First-principles data

Y-Ru-In compound Y2Ru2In (space group Immm, no. 71), (011) slab, terminated by a half-occupied layer of In over YRu by r2SCAN -> isotropic part of the surface stress tensor (positive for tension) 1.2 N/m
silver cadmium indium sulfide AgCd2InS4 (space group I-42m, no. 121), Li_Cd, optimal growth conditions for forming the defect by r²SCAN+rVV10 with HSE06 band edges -> defect formation energy E^f for a mid-gap Fermi level 0.43 eV
C12H2AgBr2N4 (space group P-1, no. 2) by r²SCAN+rVV10 -> V/N 13.3 Å^3/atom; vs experimental value: volume 13.69 Å³/atom (110 K, diffraction)
cinnabar (HgS) (space group P3221), Hg on S's site by r²SCAN+rVV10 with HSE06 band edges (remark: further charges may be stable) -> (+2/0) level relative to the valence band maximum 1.07 eV, (+2/0) level's depth below the conduction band minimum 1.14 eV, (0/-1) level relative to the valence band maximum 1.96 eV, (0/-1) level's depth below the conduction band minimum 0.25 eV, (-1/-2) level relative to the valence band maximum 2.09 eV, (-1/-2) level's depth below the conduction band minimum 0.12 eV
Be(H2PO2)2 (space group P41212), (001) surface, ending in H over P, from the bulk band edges by HSE06 -> VBM depth below vacuum 7.21 eV
Er3CuSnS7 (space group P63), (10-10) surface, ending in S over S and Er, from the bulk band edges by r2SCAN (remark: 4f levels left out) -> electron affinity 3.96 eV
gallium arsenide, nearest-neighbor S_As–Se_As pair by HSE06 -> association energy (energy released on pairing) for S_As⁺¹ + Se_As⁺¹ → (S_As-Se_As)⁺² -0.28 eV
germanium, C diffusing interstitially, net charge 0, unpaired electrons: 2 by r2SCAN -> E_mig for diffusion in three dimensions 0.54 eV